| Crystal | Symmetry | System | observed | Theory | Remark | Result |
|---|---|---|---|---|---|---|
| MnSe | R-3m | - | MnSe (NaCl type, Fm-3m): band gap = 2.5 eV | DFT (r2SCAN) | - | computed largest gap near EF 1.508 eV; computed HOMO-LUMO gap 1.508 eV |
| ordered Mg0.5Zn0.5O | P3m1 | neutral V_Zn center, 36-atom cell | - | DFT (PBEsol) | - | avg. 1NN radial relaxation around the defect (+ outward, − inward) 0.285 Å; maximum atomic displacement in the host lattice 0.623 Å |
| Na3LiAgCl3Br2(100) slab | Imm2 | 6.0 Å film | - | PET-OMat-S (machine-learned potential) | - | E_surf 0.29 J/m² |
| In2GaAl3P6 | Cm | - | - | DFT (PBEsol) | - | mean interatomic distance between gallium and its 4 nearest neighbouring atoms 2.352 Å; mean interatomic distance between indium and its 4 nearest neighbouring atoms 2.514 Å |
| WSSe | P-3m1 | neutral V_W center, 24-atom cell | - | DFT (PBE) | - | computed HOMO-LUMO gap 0.000 eV |
| ordered Si1.5Ge0.5C(010) slab | Cc | 5.0 Å film | - | PET-OMat-S (machine-learned potential) | - | E_surf 1.25 J/m² |
| 4H-Ge | P6_3/mmc | neutral Ge_i center, 32-atom cell | - | DFT (PBE) | doubtful: the moment doesn't fit the electron count, so bands are partly filled on this k-mesh | net spin magnetic moment per cell 0.662 μB; largest atomic spin magnetic moment 0.053 μB |
| chalcopyrite CuAlS2 | - | - | volume = 18.57 Å³/atom (diffraction) | DFT (PBE) | - | V/N 18.8 Å³ per atom |
| PbSnO2 | P4/nmm | ultrathin sheet, 4 layers | - | PBE+D3(BJ) | doubtful | separation of the outermost nuclei along the surface normal 17.30 Å |
| MgCoO2 | Pmn2_1 | neutral V_Co center, 32-atom cell | - | DFT (PBE) | not the ground state | avg. 1NN radial relaxation around the defect (+ outward, − inward) 0.299 Å; maximum atomic displacement in the host lattice 0.365 Å |
| fcc Co(111) slab | - | 10.0 Å film | - | DFT (PBE) | - | electronic density of states near the Fermi level (within about 0.2 eV) 1.092 states/eV per atom; spin polarization near EF -72.36 %; largest atomic spin magnetic moment 1.768 μB |
| r-BN | - | - | a = 2.504, c = 10.01 Å (rhombohedral, hexagonal axes), density = 2.25 g/cm³ (rhombohedral) | r²SCAN+rVV10 | - | unit-cell edge length a 2.500 Å; calculated density 2.340 g/cc; average nearest-neighbor distance ⟨dNN⟩ 1.444 Å; average layer-to-layer distance 3.253 Å |
| MnAu2 | I4/mmm | neutral Au vacancy, 27-atom cell | - | DFT (PBE) | - | electronic density of states near the Fermi level (within about 0.4 eV) 0.391 states/eV per atom; spin polarization near EF -14.42 %; net spin magnetic moment per cell 36.03 μB; largest atomic spin magnetic moment 3.921 μB |
| TiNbGe4(110) slab | F222 | 8.6 Å film | - | DFT (PBE) | - | electron work function 4.12 eV |
| FeCu3 | P4/mmm | - | - | SevenNet-l3i5 (machine-learned potential) | - | isotropic shear modulus μ (Hill approximation) 46.85 GPa; E_Hill 129.7 GPa; C11 291.2 GPa; C12 113.9 GPa; C13 153.6 GPa; C33 247.3 GPa |
| CuNbO3 | R-3c | - | CuNbO3 (monoclinic, C2/m): band gap = 2.0 eV | hybrid DFT (HSE06) | - | computed band gap 1.38 eV |